Task: estimate the DFT (PBEsol) result for the (100) surface of ZrTiO4 (space group C2/m) (5.1 Å film).
Answer: electron affinity 3.74 eV

When InSe (layered, R3m) is measured, the electron affinity is 4.45 eV (few layers).
Q: What does HSE06@PBE give for a sheet of monoclinic indium(II) selenide (3-layer stack)?
A: The electron affinity is 3.89 eV.

Task: estimate the HSE06 hybrid DFT result for a neutral Te vacancy (next to 1 Sb and 2 Sc) in a sheet of Bi2ScSbSe2Te4 (20-atom cell).
Answer: electron affinity 4.45 eV

Task: estimate the HSEsol result for a (11-20)-oriented PbSnSeTe surface (space group No. 160) (film thickness 8.7 Å).
Answer: electron affinity 3.76 eV

Experiment gives MoTe2 (P63/mmc) an electron affinity of 4.14 eV (film, 5.6 nm, UPS valence edge combined with the Tauc gap).
Task: estimate the rVV10 result for a sheet of 3R-molybdenum(IV) telluride (space group No. 160) (layer count 1).
Answer: electron affinity 3.98 eV

Q: What does DFT (PBE) give for a (1 0 0)-oriented Ag4TiS4 surface (space group No. 121) (film thickness 11.8 Å)?
A: The electron affinity is 4.79 eV.

Task: estimate the DFT (PBEsol) result for a (1 1 0)-oriented β-mercury(II) sulfide surface (film thickness 6.3 Å).
Answer: electron affinity 4.67 eV

Q: What does DFT (PBE) give for a (1 0 0) slab of LaAgOS (lanthanum silver oxysulfide) (space group No. 129) (film thickness 16.4 Å)?
A: The electron affinity is 2.89 eV.

Task: estimate the DFT (PBEsol) result for a (10-10)-oriented wurtzite aluminum monophosphide surface (space group No. 186) (film thickness 10.0 Å).
Answer: electron affinity 3.98 eV

Q: What does HSE06 hybrid DFT give for a (1 1 0)-oriented rocksalt caesium fluoride surface (film thickness 4.3 Å)?
A: The electron affinity is 0.86 eV.

Task: estimate the HSE06 hybrid DFT result for a sheet of MgSn2Ge3O6 (remark: doubtful).
Answer: electron affinity 2.39 eV

Task: estimate the r2SCAN meta-GGA result for a (0001)-oriented α-quartz germanium(IV) oxide surface (film thickness 11.5 Å).
Answer: electron affinity 4.86 eV